DFT results

α-SnO [P4/nmm], neutral O vacancy, 32-atom cell by DFT (LDA) → density of states within about 0.4 eV of the Fermi energy 0.078 states/eV per atom
monoclinic HfO2 [P21/c] by DFT-PBEsol → V/N 11.5 Å³/atom [observed: volume = 11.53 Å³/atom (diffraction)]
RuVO₄ (010) surface [Cmmm], film thickness 13.1 Å by DFT (LDA) → work function Φ 6.47 eV
ScInAl2O6 [R3], Hf substituting for Sc, 1 in 4 by DFT-PBE (remark: doubtful) → substitution energy 1.65 eV
NbC [P63/mmc], (10-10) surface, 10.7 Å film by DFT-PBEsol → density of states within about 0.2 eV of the Fermi energy 0.493 states/eV per atom
Cs₃KAg₂SbBi [Pm] by DFT-PBE → calculated density 4.774 g/cm³, mean nearest-neighbor separation 3.307 angstrom, a 6.975 angstrom, unit cell dimension b 6.862 angstrom, c-axis lattice parameter 7.477 angstrom, ∠(a, c) of the conventional cell 106.9 °
H₄MgCdO₄ [C2/m] by PBE+D3(BJ) → m_e* 0.37 m₀
PtAs (112̄0) surface [P6₃/mmc], film thickness 5.8 Å by DFT-PBEsol → surface formation energy 0.86 J/m^2
1T-HfS₂ [P3̄m1], zirconium dopant on a hafnium site, 1/9 substitution by PBE+D3(BJ) → substitution energy 0.04 eV
orthorhombic tridymite (SiO2) [C2221] by non-SCC DFTB (tight binding) → V/N 13.9 Å³/atom [observed: volume = 15.08 Å³/atom (diffraction)]
InGa₅As₆ [P1], neutral arsenic-site vacancy (site 4 of 6), 24-atom cell, chemical potentials of the pure elements by DFT-r2SCAN → defect formation enthalpy ΔH_f 3.53 eV
Ta2AsPO10 [C2] by DFT-PBEsol → mixing energy relative to TaPO₅ and TaAsO₅ in the C2/c structure 4.339 meV/atom
BaSrCd₄P₄ [P1̄], germanium dopant on a phosphorus site (site 1 of 2), 1/12 substitution by DFT-r2SCAN (remark: doubtful) → total spin moment per cell 0.213 μ_B, largest atomic spin magnetic moment 0.046 μ_B
GaAlPSb (112̄0) surface [R3m], film thickness 6.2 Å by DFT-PBEsol → mean nearest-neighbor separation 2.431 angstrom, film thickness t from the outermost nuclear positions 4.927 angstrom, closest atom–atom distance 2.330 angstrom
hexagonal La₂O₃ (0001) surface, film thickness 18.1 Å by DFT-PBE → electron affinity χ 1.43 eV [observed: La2O3 (P-3m1): electron affinity = 1.9 eV]
Ti₃Nb₂N₅ (001) surface [Immm], film thickness 15.2 Å by LDA (VWN) (remark: doubtful: it includes the strain energy of another functional's geometry) → surface formation energy 3.02 J/m^2
SnZnSe₂ [R3m] by revPBE+D3(BJ) → m_e* 0.35 m₀
MgPb₇S₈ [P2/m] by PET-OMAD-S (machine-learned potential) → isotropic shear modulus μ (Hill approximation) 26.54 GPa, isotropic Young's modulus in the Voigt–Reuss–Hill (VRH) scheme 68.38 GPa, polycrystalline Poisson's ratio ν (Hill average) 0.288
ordered TlCl₀.₅Br₀.₅ (112̄0) surface [R3̄m], film thickness 4.5 Å by vdW-DF-C09 → calculated band gap E_g 3.75 eV
Ag₂S (100) surface [Cmcm], film thickness 9.2 Å by DFT (LDA) (remark: doubtful: it includes the strain energy of another functional's geometry) → surface formation energy 0.40 J/m^2
InAlS₃ (101̄0) surface [P6₃/mmc], film thickness 6.8 Å by HSE06@PBE → calculated lowest direct band-gap energy E_dir 2.062 eV
AgPb [Pm3̄m], neutral lead-site vacancy, 32-atom simulation cell by DFT-PBE → mean outward relaxation of the nearest neighbours around the defect -0.537 angstrom, maximum displacement of a host atom from its unrelaxed position 0.537 angstrom
ordered W₀.₅Mo₀.₅ (001) surface [P2₁/m], film thickness 20.7 Å by MACE-MPA-0 (machine-learned potential) → surface formation energy 3.19 J/m^2
wurtzite BP (101̄0) surface, film thickness 5.5 Å by DFT-PBEsol → E_vac − E_VBM 5.44 eV
LiCoF₄ (010) surface [P2₁/c], film thickness 9.6 Å by DFT-HSE06 (remark: not the ground state) → largest atomic spin magnetic moment 3.160 μ_B
CsRbMg₂Cl₆ [P6̄m2] by DFT-PBE → calculated band gap E_g 4.98 eV
TaVN [P4/nmm] by DFT-PBE → a 3.070 angstrom, c-axis lattice parameter 7.469 angstrom, calculated density 11.60 g/cm³, mean nearest-neighbor separation 2.137 angstrom, closest atom–atom distance 2.110 angstrom
PtS₂ [P3̄m1], sheet, layer number N = 1 by DFT-PBEsol → E_vac − E_VBM 6.36 eV
β-Co (111) surface, film thickness 8.0 Å by DFT-PBE → magnetization M 1.66 μ_B/atom
Re₃Te₂Se₂Br [P1̄], sheet, layer number N = 1 by PBE+D3(BJ) → E_form -0.22 eV atom⁻¹
YScSiO₅ [C2], neutral oxygen-site vacancy (site 2 of 10), 32-atom simulation cell by HSE06+D3(BJ)-ATM → calculated maximum gap around the Fermi energy 4.100 eV, calculated HOMO-LUMO energy gap ΔE_HL 2.174 eV
GeSc₂Se₃S [Imm2] by DFT-PBE → V/N 23.2 Å³/atom